In6ICl5 [C2/m] | r2SCAN+rVV10 | volume 30.6 Å^3/atom
Sr3Sm2UN6 [C2/m, #12] | DFT (r2SCAN) | volume 16.8 Å^3/atom
ordered Ba0.5Ca0.5Pd2Sn [P-6m2, #187] | DFT (r2SCAN) | volume 23.6 Å^3/atom
C14H12F2N2O3 [P-1, #2] | r2SCAN+rVV10 | volume 9.6 Å^3/atom
La4SnBi2Te [I-4m2, #119] | r2SCAN+rVV10 | volume 35.5 Å^3/atom
FrCuCrTe3 [P2_1/m, #11] | r2SCAN+rVV10 | volume 31.4 Å^3/atom
AcCrO4 [I4_1/amd, #141] | r2SCAN+U | volume 16.1 Å^3/atom
Y4CBi2 [I4/mmm, #139] | r2SCAN+rVV10 | volume 26.4 Å^3/atom
ZrNbGaC [P-6m2, #187] | DFT (r2SCAN) | volume 15.6 Å^3/atom
Ni3RuGa4 [P4/mmm, #123] | DFT (r2SCAN) | volume 12.4 Å^3/atom
Ba3CuIn [C2/m, #12] | DFT (r2SCAN) | volume 43.1 Å^3/atom
K2MnGeSe4 [I-42m, #121] | r2SCAN+rVV10 | volume 26.1 Å^3/atom
NiRh2Cu [Pmm2, #25] | DFT (r2SCAN) | volume 12.6 Å^3/atom
Pu2Se3 [Pnma] | r2SCAN+rVV10 | volume 25.6 Å^3/atom
Th2C2S [C2/c, #15] | DFT (r2SCAN) | volume 19.1 Å^3/atom
Fe3Ge [I4/mmm, #139] | DFT (r2SCAN) | volume 12.2 Å^3/atom [experiment: Fe3Ge (P63/mmc): volume = 12.21 Å³/atom (diffraction)]
KNaPuCl6 [P-31c, #163] | r2SCAN+U | volume 31.8 Å^3/atom
Sc6InS4 [Cmcm, #63] | DFT (r2SCAN) | volume 19.5 Å^3/atom
Ba2Ge2Bi [P4/mbm, #127] | r2SCAN+rVV10 | volume 31.9 Å^3/atom
Sr2AgAuSb2 [P-6m2, #187] | r2SCAN+rVV10 | volume 27.9 Å^3/atom
LiBiNpS4 [Imma] | r2SCAN+rVV10 | volume 25.6 Å^3/atom
CaAuGaAl [Amm2] | DFT (r2SCAN) | volume 19.7 Å^3/atom
Sr2Mg3Pt2 [C2/m, #12] | DFT (r2SCAN) | volume 24.5 Å^3/atom
Ba4SnBi4 [P4_2/nmc, #137] | r2SCAN+rVV10 | volume 42.9 Å^3/atom
K4CdP2 [R-3m, #166] | r2SCAN+rVV10 | volume 35.4 Å^3/atom
CuCo2Fe3(PO4)6 [R3, #146] | r2SCAN+U | volume 11.7 Å^3/atom
HgSn2Br6 [C2/m, #12] | r2SCAN+rVV10 | volume 30.6 Å^3/atom
FrCuAu2S2 [C2/m] | r2SCAN+rVV10 | volume 28.0 Å^3/atom
Li4RaBi2 [R-3m, #166] | r2SCAN+rVV10 | volume 26.8 Å^3/atom
GdAgZnP2 [P3m1, #156] | DFT (r2SCAN) | volume 19.6 Å^3/atom
Ag2CuPdBr6 [P1, #1] | r2SCAN+rVV10 | volume 25.7 Å^3/atom
Ta2NiPd9 [P4/mmm] | DFT (r2SCAN) | volume 14.9 Å^3/atom